Calculated properties

Within DFT-HSE06, SrMg2Bi2 (I4/mmm) is found to have a lattice constant a of 4.563 Å, a lattice constant c of 14.88 Å, a density of 5.939 g/cm³ and a mean distance to the nearest neighbour of 3.104 Å.
Experiment gives unstrained MoP (WC type, hexagonal, P-6m2) a = 3.23, c = 3.207 Å. Experiment gives unstrained MoP (hexagonal, P-6m2) a density of 7.34 g/cm³ (298 K). MoP (P-6m2) (-1% biaxial strain in the (11-20) plane) was studied in DFT-r2SCAN, where its lattice constant a equals 3.219 Å, its lattice constant c equals 3.147 Å, its density equals 7.398 g/cm³, its mean distance to the nearest neighbour equals 2.436 Å, its shortest distance from P to its first shell of neighbours equals 2.436 Å and its longest distance from P to its first shell of neighbours equals 2.444 Å.
InGaSeTe (P1) was studied in r2SCAN+D3(BJ), where its lattice constant a equals 4.082 Å, its lattice constant b equals 5.459 Å, its lattice constant c equals 5.880 Å, its density equals 5.530 g/cm³, its mean distance to the nearest neighbour equals 2.563 Å and its mean distance from Se to its 3 nearest neighbours equals 2.615 Å.
CaAg2La (Immm) was studied in DFT-PBEsol, where its lattice constant a equals 5.223 Å, its lattice constant b equals 5.227 Å, its lattice constant c equals 7.400 Å, its density equals 6.489 g/cm³, its mean distance to the nearest neighbour equals 3.197 Å and its mean distance from Ag to its 8 nearest neighbours equals 3.201 Å.
Within DFT-HSE06, MgCd2HgSe4 (I-42m) (+2.4% biaxial strain in the (001) plane) is found to have a lattice constant a of 6.242 Å, a lattice constant c of 11.82 Å, a density of 5.521 g/cm³, a mean distance to the nearest neighbour of 2.626 Å, a shortest distance from Cd to its first shell of neighbours of 2.670 Å and a longest distance from Cd to its first shell of neighbours of 2.670 Å.
GaSnSb (P-3m1) (-1.5% uniaxial strain along [1-100]) was studied in DFT-r2SCAN, where its lattice constant a equals 4.418 Å, its lattice constant c equals 10.91 Å, its density equals 5.528 g/cm³, its mean distance to the nearest neighbour equals 2.643 Å, its shortest distance from Sb to its first shell of neighbours equals 2.701 Å and its longest distance from Sb to its first shell of neighbours equals 2.825 Å.
In experiments on AgGaO2 (R-3m), a = 2.991, c = 18.555 Å (3-layer polytype, powder XRD). α-AgGaO2 (R-3m) was studied in DFT-PBEsol, where its lattice constant a equals 2.988 Å, its lattice constant c equals 18.52 Å, its density equals 7.293 g/cm³, its mean distance to the nearest neighbour equals 2.018 Å and its mean distance from Ag to its 2 nearest neighbours equals 2.078 Å.
In3PAsSb (Cm) was studied in DFT-r2SCAN, where its lattice constant a equals 22.73 Å, its lattice constant b equals 4.378 Å, its lattice constant c equals 7.595 Å, its density equals 5.329 g/cm³, its mean distance to the nearest neighbour equals 2.627 Å and its β of the conventional cell equals 109.4 °.
InAl2B2N5 (Imm2) (+3% uniaxial strain along [001]) was studied in DFT-HSE06, where its lattice constant a equals 2.882 Å, its lattice constant b equals 14.25 Å, its lattice constant c equals 4.497 Å, its density equals 4.684 g/cm³, its mean distance to the nearest neighbour equals 1.720 Å and its shortest distance from N to its first shell of neighbours equals 1.565 Å.
NaAgF2 (P63/mmc) was studied in DFT-r2SCAN, where its lattice constant a equals 3.234 Å, its lattice constant c equals 11.66 Å, its density equals 5.310 g/cm³ and its mean distance to the nearest neighbour equals 2.321 Å.
ordered AlAs0.2Sb0.8 (R3m) (at 0.5 GPa) was studied in DFT-r2SCAN, where its lattice constant a equals 4.291 Å, its lattice constant c equals 52.58 Å, its density equals 4.141 g/cm³, its mean distance to the nearest neighbour equals 2.601 Å, its shortest distance from As to its first shell of neighbours equals 2.463 Å and its longest distance from As to its first shell of neighbours equals 2.575 Å.
Measurements on unstrained MnGa4 (cubic PtHg4 type, Im-3m) find a = 5.596 Å (300 K, powder X-ray diffraction). MnGa4 (Im-3m) (-1% biaxial strain in the (111) plane) was studied in DFT-r2SCAN, where its lattice constant a equals 5.543 Å, its density equals 6.511 g/cm³, its mean distance to the nearest neighbour equals 2.399 Å, its shortest distance from Ga to its first shell of neighbours equals 2.392 Å, its longest distance from Ga to its first shell of neighbours equals 2.423 Å and its strain normal to the (111) plane equals 0.451 %.
Sr2Ag2AsPO8 (Amm2) was studied in DFT-r2SCAN, where its lattice constant a equals 7.176 Å, its lattice constant b equals 5.983 Å, its lattice constant c equals 9.540 Å, its density equals 5.066 g/cm³ and its mean distance to the nearest neighbour equals 1.843 Å.
TaMn2Ga (P4/mmm) was studied in DFT-r2SCAN, where its lattice constant a equals 4.052 Å, its lattice constant c equals 3.346 Å, its density equals 10.89 g/cm³, its mean distance to the nearest neighbour equals 2.628 Å and its mean distance from Ta to its 14 nearest neighbours equals 2.798 Å.
Within DFT-r2SCAN, ordered Na0.5Li0.5O (P-6m2) is found to have a lattice constant a of 3.527 Å, a lattice constant c of 4.049 Å, a density of 2.358 g/cm³ and a mean distance to the nearest neighbour of 1.923 Å.
Experimentally, Sc2S3 (orthorhombic, Fddd) has a density of 2.91 g/cm³ (298 K). Sc2S3 (P-3m1) was studied in r2SCAN+D3(BJ), where its lattice constant a equals 3.712 Å, its lattice constant c equals 8.949 Å, its density equals 2.893 g/cm³, its mean distance to the nearest neighbour equals 2.517 Å and its mean distance from Sc to its 6 nearest neighbours equals 2.597 Å.